First-principles data

With r2SCAN+D4, we obtain for alpha-B [R-3m] (-1.2% biaxial strain in the (0001) plane) a V/N of 7.0 Å^3/atom. In experiments on unstrained B (R-3m), the volume is 7.32 Å³/atom (diffraction). With rVV10, we obtain for 1T-HfSe2 (uniaxial [1-100] strain of -0.8%) a V/N of 25.7 Å^3/atom. With r2SCAN+D3(BJ), we obtain for Se2Zr [R-3m] a V/N of 26.2 Å^3/atom. With PBEsol, we obtain for BiK2O6Ta [Fm-3m] a V/N of 13.5 Å^3/atom. Calculations on In4Se3S [R3m] (-1% uniaxial strain along [11-20]) with r2SCAN+D3(BJ) yield a V/N of 28.6 Å^3/atom. With SOGGA, we obtain for GeO2 [Ama2] a V/N of 16.2 Å^3/atom. Measurements on GeO2 (P42/mnm) find a volume of 9.22 Å³/atom (diffraction). With rVV10, we obtain for S2Se3TeZr3 [P1] a V/N of 26.4 Å^3/atom. Calculations on AlInSrTe4 [P4/nbm] with r2SCAN yield a V/N of 35.8 Å^3/atom. Calculations on Bi3Ga3InP [P3m1] with PBEsol yield a V/N of 30.0 Å^3/atom. Calculations on AgAu5NbS8Ta [P-4m2] with PET-MAD-S 1.6 (machine-learned potential) yield a V/N of 25.9 Å^3/atom. With r2SCAN, we obtain for FrBe2BO3F2 [R32] (+2% biaxial strain in the (0001) plane) a V/N of 14.3 Å^3/atom. Calculations on AlN3ScY [P3m1] (uniaxial [0001] strain of -2%) with PBEsol yield a V/N of 11.1 Å^3/atom. Calculations on Rb2S4ScY [P-3m1] with r2SCAN yield a V/N of 25.9 Å^3/atom. With SCAN, we obtain for BiCsS2 [R3m] a V/N of 30.6 Å^3/atom. With r2SCAN, we obtain for BiPSc2 [P6_3/mmc] (1 GPa) a V/N of 22.3 Å^3/atom. Calculations on MoSi6W2 [C222] with PBEsol yield a V/N of 13.3 Å^3/atom. Calculations on LaPb3Rh [I4mm] with r2SCAN-L yield a V/N of 28.1 Å^3/atom. With HSE06+D3(BJ), we obtain for SSe2TeZr2 [Pm] (uniaxial [001] strain of +2.4%) a V/N of 25.0 Å^3/atom. Calculations on Ga2S3 [I4_1md] with PET-OMat-S (machine-learned potential) yield a V/N of 25.4 Å^3/atom. Measurements on Ga2S3 (Cc) find a volume of 21.34 Å³/atom (294 K, diffraction). Calculations on IrRuSc2 [P4/mmm] with LDA yield a V/N of 15.6 Å^3/atom. Calculations on PSc4Se3 [Pm-3m] (+2% biaxial strain parallel to (111)) with TM yield a V/N of 20.0 Å^3/atom. With HSE06, we obtain for CaTe2Zn [P-31m] a V/N of 28.5 Å^3/atom. Calculations on Ag3Ni2 [R-3m] with HSE06 (remark: doubtful) yield a V/N of 15.4 Å^3/atom. Calculations on Ag2In2La [Fmmm] with HSE06 yield a V/N of 24.9 Å^3/atom. With r2SCAN+D3(BJ), we obtain for Al6InN7 [R3m] a V/N of 11.0 Å^3/atom. Calculations on Hf3Si4C7 [R3m] with r2SCAN yield a V/N of 12.7 Å^3/atom. With PET-MAD-S 1.6 (machine-learned potential), we obtain for Cu2CdGeS4 [I-42m] a V/N of 19.8 Å^3/atom. As measured, Cu2CdGeS4 (Pmn21) has a volume of 19.85 Å³/atom (diffraction). With PET-MAD-S 1.6 (machine-learned potential), we obtain for AlBa2Cu3 [Cm] a V/N of 25.3 Å^3/atom. Calculations on Be3Hg2ZnS6 [P3m1] (-3.6% biaxial strain in the (0001) plane) with r2SCAN yield a V/N of 17.7 Å^3/atom. With SevenNet-l3i5 (machine-learned potential), we obtain for AlC4Hf2Ti [Pmmm] a V/N of 11.6 Å^3/atom. With HISS, we obtain for MnGaSi [I4/mmm] (+1% biaxial strain in the (001) plane) a V/N of 13.1 Å^3/atom. With r2SCAN+rVV10, we obtain for CoTiZn [Cmcm] a V/N of 13.1 Å^3/atom.